First-principles data

Calculations on copper gallium fluoride (CuGaF₄) (No. 166) with SevenNet-l3i5 (machine-learned potential) yield a formation energy of -1.9 eV per atom.
With DFT (PBEsol), we obtain for the Co-Ru-Al compound CoRuAl₂ (No. 123) a formation energy of -0.6 eV per atom.
Calculations on LiVNCl (P-6m2) with DFT-LDA yield a density of states within about 0.2 eV of the Fermi level of 0.575 states/eV per atom, a spin polarisation near the Fermi level of -0.70 % and a largest spin moment on one atom of 0.507 μB.
Calculations on ordered W₀.₅Mo₀.₅N (No. 26) (-2.4% (010) biaxial strain) with WC yield a volume of 10 Å³ per atom.
Calculations on the Ti-W compound TiW (No. 166) with DFT (PBE) (remark: doubtful: it includes the strain energy of another functional's geometry) yield an energy relative to the R3 structure of 203.3 meV/atom.
Calculations on the Zr-Al compound ZrAl₂ (No. 227) with DFT (PBEsol) (remark: doubtful: differences from other cells or methods may come from unequal k-meshes, smearings or other settings) yield a bulk modulus of 120 GPa.
With PET-OMAD-S (machine-learned potential), we obtain for SnSi₂O₆ (No. 5) (uniaxially strained by -1% along [100]) a volume of 14 Å³ per atom.
With MACE-MPA-0 (machine-learned potential), we obtain for scandium tantalum oxide (ScTaO₄) (No. 30) (uniaxially strained by +1.6% along [001]) a lowest optical phonon at the zone centre (negative if imaginary) of 122.0 cm⁻¹.
Calculations on Sr3SiSe (P3m1) (at 4 GPa) with PET-OMat-S (machine-learned potential) yield a lowest optical phonon at the zone centre (negative if imaginary) of 67.11 cm⁻¹.
Calculations on Ga7AlP8 (P3m1) with DFT (PBEsol) yield a formation energy of -0.4 eV per atom.
Calculations on ordered Sn₀.₃₇₅Ge₀.₃₇₅Si₀.₂₅ (No. 156) with PET-MAD-S 1.6 (machine-learned potential) yield a formation energy of 0.1 eV per atom.
Calculations on calcium zirconium gallium silicide (CaZrGa₂Si₂) (No. 44) with PET-OMat-S (machine-learned potential) yield a volume of 19 Å³ per atom.
Calculations on hexagonal close-packed Sn with SevenNet-0 (machine-learned potential) yield a volume of 28 Å³ per atom. When Sn (I41/amd) is measured, the volume is 27.05 Å³/atom (diffraction).
With PET-MAD-S 1.6 (machine-learned potential), we obtain for CoIr2Si6 (P-3m1) (+2% uniaxial strain along [1-100]) a volume of 14 Å³ per atom.
With PBE+rVV10L, we obtain for 1T-VTe2 (P-3m1) a calculated band gap of 0.0 eV.
Calculations on lutetium platinum phosphide (LuPt₄P₂) (No. 136) with DFT (PBEsol) yield a lowest optical phonon at the zone centre (negative if imaginary) of 25.29 cm⁻¹.
Calculations on cesium barium lead bromide (Cs₂BaPbBr₆) (No. 123) with PBE+D3 yield a formation energy of -1.9 eV per atom.
With AM05, we obtain for rock salt HfN a bulk modulus of 294 GPa. In the lab, it shows a bulk modulus of 306 GPa (rock salt).
With WC, we obtain for zirconium nickel silicide (ZrNiSi₄) (No. 166) (cell parameters taken from TiNiSi₄) a density of states within about 0.2 eV of the Fermi level of 0.255 states/eV per atom.
With r2SCAN meta-GGA, we obtain for Mg10TlIn (C2) (-3.6% biaxial strain in the (001) plane) a volume of 22 Å³ per atom.
Calculations on LiInPI (No. 160) (pressure: 0.5 GPa) with PBE+D3(BJ) yield an electron effective mass of 0.38 electron masses.
Calculations on SnGeSi₄O₁₂ (No. 5) with DFT (PBEsol) yield a shortest distance from Si to its first shell of neighbours of 1.624 Å and a longest distance from Si to its first shell of neighbours of 1.634 Å.
Calculations on β-tin Si (I41/amd) with DFT (PBE) yield a lowest optical phonon at the zone centre (negative if imaginary) of 131.2 cm⁻¹.
Calculations on the Ti-Zn compound TiZn (No. 187) with AM05 yield a density of states within about 0.2 eV of the Fermi level of 0.587 states/eV per atom, a mean Fermi velocity of 3.614 10⁵ m/s and an energy relative to the CsCl type structure of 163.5 meV/atom.